Calculated properties

formula & symmetry & functional & remark & incompressibility [GPa] & measured \\
\hline
tetragonal PdTi₂Si₂ & P4/mbm & PBEsol & - & 170 & - \\
monoclinic WTa₁₀ & C2/m & PET-OMat-S (machine-learned potential) & - & 191 & - \\
TiRhAs & F-43m & r2SCAN & - & 171 & - \\
tetragonal Cd₄O₂SeS & I4̄ & MACE-MPA-0 (machine-learned potential) & - & 68 & - \\
rhombohedral CrLiSe₂ & R3̄m & SevenNet-l3i5 (machine-learned potential) & - & 46 & - \\
BaCaPb & P4/nmm & SevenNet-0 (machine-learned potential) & doubtful: it relaxed to a cell whose proportions differ from the given one's by over 8% & 25 & - \\
rhombohedral Zr₄C₃P & R3̄m & PBEsol & - & 206 & - \\
trigonal PbSnLa₂Cs₂F₁₂ & P3 & PET-MAD-S 1.6 (machine-learned potential) & - & 48 & - \\
rhombohedral AlYCO & R3̄m & MACE-MPA-0 (machine-learned potential) & - & 156 & - \\
orthorhombic MgBaSi & Pnma & MACE-MPA-0 (machine-learned potential) & - & 37 & - \\
tetragonal Ga₂Mg₄N & I4₁/amd & PET-OMAD-S (machine-learned potential) & - & 64 & - \\
Ni6AuAg3In2 & P3m1 & PBEsol & - & 134 & - \\
orthorhombic W₂Ta₃C₅ & Immm & MACE-MPA-0 (machine-learned potential) & - & 374 & - \\
monoclinic Ti₅N & C2/c & MACE-MPA-0 (machine-learned potential) & - & 137 & - \\
tetragonal Ni₂PtFe & I4̄m2 & PBEsol & - & 231 & - \\
orthorhombic Ga₂InRh₂La₃ & Amm2 & PBEsol & - & 72 & - \\
triclinic CaSrAs₂P₄ & P1 & PET-OMAD-S (machine-learned potential) & - & 48 & - \\
Mo4Rh5Zn & P4/mmm & PET-MAD-S 1.6 (machine-learned potential) & - & 220 & - \\
hexagonal NbHf₂B₆ & P6/mmm & PBEsol & - & 278 & - \\
rhombohedral TiZr₃Se₈ & R3̄m & rev-vdW-DF2 & - & 32 & - \\
cubic UHf₃N₄ & Pm3̄m & r2SCAN & - & 272 & - \\
monoclinic Al₅As₃Sb₂ & Cm & PET-OMat-S+D3(BJ) (machine-learned potential) & - & 65 & - \\
monoclinic Al₆CuRu₂ & C2/m & MACE-MPA-0 (machine-learned potential) & - & 141 & - \\
orthorhombic Ag₅Pt₂Ni & Cmmm & HSE06 & - & 127 & - \\
cubic HfGe & Fm3̄m & r2SCAN & - & 124 & - \\
SrGe2P2 & R-3m & rVV10 & - & 46 & - \\
cubic Ba₃GeO & Pm3̄m & MACE-MPA-0 (machine-learned potential) & - & 41 & - \\
orthorhombic MnV₂Ti & Immm & r2SCAN & - & 191 & - \\
monoclinic Zn₂Cd₃MgS₆ & Cm & PET-OMat-S (machine-learned potential) & - & 57 & - \\
ZnN6 & C2 & PBEsol & - & 17 & - \\
orthorhombic CuCaO₂ & Cmmm & PBEsol & - & 135 & CuCaO2 (P4/mmm): bulk modulus 96 GPa \\
tetragonal AlCd₂AgS₄ & I4̄2m & PET-OMat-S (machine-learned potential) & - & 57 & - \\